{"formula": "BaCeO3 (barium cerium oxide)", "sg": "Imma", "experiment": "BaCeO3 (Pnma): formation enthalpy -1686.5 kJ/mol (298.15 K, calorimetry)", "xc": "the RPA on formation and cohesion (on PBEsol's orbitals)", "formation energy by the RPA [eV per atom]": -3.37}
{"formula": "IrAgO2", "sg": "R-3m", "xc": "HSE06", "calculated least direct gap [eV]": 2.01, "density [g/cm³]": 10.43}
{"formula": "delta1-lithium zinc orthophosphate", "xc": "r²SCAN", "density [g/cm³]": 3.37, "energy above competing phases [meV/atom]": -21, "cohesive energy [eV/atom]": 4.88}
{"formula": "BiLaS3", "sg": "Pnma", "xc": "DD-r²SCANH with spin-orbit coupling", "excess of the least direct gap over the band gap by DD-r2SCANH [eV]": 0.06}
{"formula": "HgTe (mercury(II) telluride)", "sg": "P-1", "experiment": "HgTe (zincblende, F-43m): band gap 0.0 eV (298 K, zero-gap, direct)", "xc": "HSE06", "calculated least direct gap [eV]": 1.37}
{"formula": "NiFe3Y2", "sg": "R-3m", "xc": "r²SCAN", "largest atomic moment [μB]": 2.67, "magnetisation [T]": 0.74, "size of the spin polarisation at Fermi level [%]": 52, "lead of parallel spins over the best other order [meV per magnetic atom]": 73}
{"formula": "TiCr3Li3O8", "sg": "R-3m", "xc": "r²SCAN", "net moment [μB/atom]": 0.00}
{"formula": "GaSc3N", "sg": "Pm-3m", "xc": "PBE", "volume [Å³/atom]": 16.9}
{"formula": "FeMnAcSrO6", "sg": "P4/nmm", "xc": "r²SCAN+U", "volume [Å³/atom]": 11.9}
{"formula": "LiCu3Se3", "sg": "Pmmn", "xc": "r²SCAN+rVV10", "volume [Å³/atom]": 19.1}
{"formula": "Cu2BaO3", "sg": "Cmmm", "xc": "r²SCAN+rVV10, from the elastic constants", "longitudinal sound speed of a polycrystal [km/s]": 5.29, "shear sound speed of a polycrystal [km/s]": 2.81, "Debye temperature from the elastic constants [K]": 364}
{"formula": "Fe3K8S8", "sg": "C2", "xc": "r²SCAN", "largest atomic moment [μB]": 3.50}
{"formula": "TiLi2Cl4", "sg": "Imma", "xc": "r²SCAN+U+rVV10", "energy of formation [eV/atom]": -1.98}
{"formula": "ZrBa2O4", "sg": "I4/mmm", "xc": "HSE06", "calculated least direct gap [eV]": 3.92}
{"formula": "Ni2GeO4 (nickel orthogermanate)", "sg": "Fd-3m", "xc": "r²SCAN", "energy of formation [eV/atom]": -1.50}
{"formula": "IrUO6", "sg": "R-3", "xc": "r²SCAN+U", "net moment [μB/atom]": 0.00}
{"formula": "GaNi2LaGe", "sg": "I4mm", "xc": "r²SCAN", "density [g/cm³]": 7.56, "cohesive energy [eV/atom]": 4.62, "states at Fermi level [per eV per atom]": 0.874}
{"formula": "Cd2PtSr", "sg": "Cmcm", "xc": "r²SCAN", "density [g/cm³]": 8.77, "energy above competing phases [meV/atom]": -15, "cohesive energy [eV/atom]": 3.01, "states at Fermi level [per eV per atom]": 0.50}
{"formula": "ZnEu2BaO5", "sg": "Immm", "experiment": "ZnEu2BaO5 (Pnma): volume 14.48 Å³/atom (diffraction)", "xc": "r²SCAN", "volume [Å³/atom]": 14.5}
{"formula": "cubic barium difluoride", "xc": "HSE06", "net moment [μB/atom]": 0.00}
{"formula": "LaCmO3", "sg": "P3m1", "xc": "HSE06", "calculated least direct gap [eV]": 5.13}
{"formula": "Mo6NaSe2S6", "sg": "R-3", "xc": "r²SCAN", "remark": "the magnetic order is undecided", "largest atomic moment [μB]": 0.11, "magnetisation [T]": 0.05, "size of the spin polarisation at Fermi level [%]": 26, "lead of parallel spins over the best other order [meV per magnetic atom]": 2.2}
{"formula": "LuGaF6", "sg": "Fm-3m", "xc": "r²SCAN", "net moment [μB/atom]": 0.00}
{"formula": "ScCuSrS3", "sg": "Cmcm", "xc": "vdW-DF3-opt2", "volume [Å³/atom]": 19.6}